Simulation summary

K2YO6Br [Fm-3m, cubic] was studied in r2SCAN meta-GGA, where its volume equals 13.0 Å³ per atom.
Within HSE06 hybrid DFT, In2Ga2AsSbP2 [Pm] (at 2 GPa) is found to have a longest distance from Ga to its first shell of neighbours of 2.580 Å and a change in volume of -2.837 %.
CrB-type ScSi (-3% axial strain along [010] at fixed cross-section) was studied in DFT (PBEsol), where its lowest optical phonon at the zone centre (negative if imaginary) equals 198.8 cm⁻¹.
Within PET-OMAD-S (machine-learned potential), Mg5Y [Cmmm, orthorhombic] (sheared by +2.4% between the [001] and [100] axes) (remark: without LO-TO splitting) is found to have a highest zone-center phonon frequency of 233 cm⁻¹.
zincblende SiGe [F-43m, cubic] (+3.6% (111) biaxial strain, out-of-plane dimension fixed) was studied in HLE17, where its calculated smallest direct gap equals 0.674 eV.
Within HSE06 hybrid DFT, Nb3Mo2Co [P4/mmm, tetragonal] is found to have a formation energy of 0.02 eV per atom.
Cu3ScAl2O6 [C2/m, monoclinic] was studied in DFT-LDA (remark: doubtful), where its hole mass (harmonic mean over directions) equals 3.322 m_e.
SnGeSi [C2/m, monoclinic] (-0.8% (100) biaxial strain) was studied in PET-OMAD-S (machine-learned potential), where its energy relative to the unstrained cell equals 1.160 meV/atom and its mean in-plane stress, positive in tension equals -0.931 GPa.
Sc2NbGaC [P4/mmm, tetragonal] was studied in BEEF-vdW, where its lowest optical phonon at the zone centre (negative if imaginary) equals 111.4 cm⁻¹.
Within r²SCAN+D3(BJ)-ATM, SrCu3O4 [Cmmm, orthorhombic] is found to have a net magnetic moment of 0.12 μB per atom.
Within r2SCAN meta-GGA, SrZrSO6 [P312, trigonal] is found to have a mean electron effective mass of 0.62 electron masses.
In2AlGaO4 [C2, monoclinic] was studied in r2SCAN meta-GGA, where its volume equals 16.5 Å³ per atom.
TiVSeTe3 [P3m1, trigonal] was studied in rVV10, where its density of states within about 0.2 eV of the Fermi level equals 0.488 states/eV per atom, its spin polarisation near the Fermi level equals 4.25 % and its largest spin moment on one atom equals 1.046 μB.
h-BN-type MgO (+1.5% (11-20) biaxial strain) was studied in DFT (PBEsol), where its volume equals 11.3 Å³ per atom. In the lab, unstrained MgO (Fm-3m) shows a volume of 9.35 Å³/atom (300 K, diffraction).
Within SevenNet-l3i5 (machine-learned potential), CaIrAs [P-6m2, hexagonal] (remark: without LO-TO splitting) is found to have a highest zone-center phonon frequency of 233 cm⁻¹.
Within DFT (PBEsol), Pd4NiAu [P4/mmm, tetragonal] is found to have a bulk modulus of 200 GPa.
Ti2TaSb [P4/mmm, tetragonal] was studied in HSE06 hybrid DFT (remark: doubtful: it includes the strain energy of another functional's geometry), where its formation energy equals -0.39 eV per atom.
Within HSE12+SOC, rocksalt InN (sheared by +4.5% between the [110] and [001] axes) is found to have a calculated band gap of 1.35 eV. As measured, unstrained InN (phase not stated) has a band gap of 0.7 eV (typical value).
Within DFT (PBEsol), Sr2WMoO8 [I-4, tetragonal] is found to have a hole mass (harmonic mean over directions) of 2.439 m_e, a shear modulus (Hill average) of 33.19 GPa, a Young's modulus (Hill average) of 86.21 GPa, an elastic constant C11 of 120.4 GPa, an elastic constant C12 of 61.79 GPa and an elastic constant C13 of 44.89 GPa.
Ga4PAs3 [P-43m] was studied in DFT (PBEsol), where its calculated smallest direct gap equals 0.743 eV. When Ga4PAs3 (alloy, F-43m) is measured, the band gap is 1.72 eV (film, photoluminescence).
Within MACE-MPA-0+D3(BJ) (machine-learned potential), LiCaBO3 [P-1, triclinic] is found to have a lowest optical phonon at the zone centre (negative if imaginary) of 100.2 cm⁻¹.
Within GW (G0W0@HSE06), In2GaAlSb4 [Pm] is found to have a calculated band gap of 0.65 eV.
Within DFT-LDA, La2TeSeH2 [P-6m2] is found to have a mean electron effective mass of 0.32 electron masses.
Within DFT (PBEsol), VCr2 [Fd-3m, cubic] is found to have a volume of 12.1 Å³ per atom.